Simulation summary

monoclinic Cr3 Fe4 (space group No. 12) by MEAM (force field) -> bulk modulus 183 GPa
triclinic Al1 Ga2 In2 Sb5 (space group No. 1) by SevenNet-l3i5 (machine-learned potential) -> bulk modulus 35 GPa
tetragonal Mo1 Si3 V4 (space group No. 140) by PET-MAD-S 1.6 (machine-learned potential) -> bulk modulus 191 GPa
orthorhombic Si1 Sn1 (space group No. 44) by DFT (r2SCAN) -> bulk modulus 58 GPa
rhombohedral Bi1 Sb1 Te3 (space group No. 160) by DFT (LDA) -> bulk modulus 42 GPa
Sb4Se3Te3 (space group P-1) by MACE-MPA-0+D3(BJ) (machine-learned potential) -> bulk modulus 32 GPa
tetragonal Cd1 O2 Zn1 (space group No. 115) by DFT (r2SCAN) -> bulk modulus 127 GPa
Al2In2GaP3As2 (space group Pm) by MACE-MPA-0 (machine-learned potential) -> bulk modulus 74 GPa
orthorhombic C1 Ge4 Si3 Sn2 (space group No. 44) by PET-OMAD-S (machine-learned potential) -> bulk modulus 77 GPa
Zn5S3SeTe (space group Imm2) by PET-MAD-S 1.6+D3(BJ) (machine-learned potential) -> bulk modulus 68 GPa
monoclinic Ba3 Bi4 Hg2 Sr1 (space group No. 8) by MACE-MPA-0 (machine-learned potential) -> bulk modulus 23 GPa
In4SbP3 (space group P-43m) by DFT-PBEsol -> bulk modulus 58 GPa
rhombohedral Ga1 In2 O6 Sc1 (space group No. 146) by SevenNet-0 (machine-learned potential) -> bulk modulus 123 GPa
monoclinic Ga5 N2 Sb3 (space group No. 5) by MACE-MPA-0 (machine-learned potential) -> bulk modulus 54 GPa
cubic Cd3 Hg1 Te4 (space group No. 215) by DFT-PBEsol -> bulk modulus 42 GPa
tetragonal Al2 Co1 Ru1 (space group No. 123) by DFT-PBEsol -> bulk modulus 204 GPa
AlCo (space group P4/mmm) by EAM (force field) -> bulk modulus 157 GPa; vs expt.: AlCo (Pm-3m): bulk modulus 162 GPa
tetragonal Pb2 S1 Se3 Sn2 (space group No. 139) by PET-OMAD-S (machine-learned potential) -> bulk modulus 51 GPa
monoclinic C6 Nb3 Ta1 V2 (space group No. 12) by PET-OMAD-S (machine-learned potential) -> bulk modulus 278 GPa
SnSi4C5 (space group P3m1) by DFT-PBE -> bulk modulus 188 GPa
Bi3SbS6 (space group Cm) by PET-OMAD-S+D3(BJ) (machine-learned potential) -> bulk modulus 44 GPa
PtFeCoNi5 (space group Immm) by EAM (force field) -> bulk modulus 192 GPa
MnFe6 (space group C2/m) by PET-OMat-S (machine-learned potential) -> bulk modulus 151 GPa
trigonal Au1 Ge2 Sb1 Te5 (space group No. 156) by DFT-PBEsol -> bulk modulus 61 GPa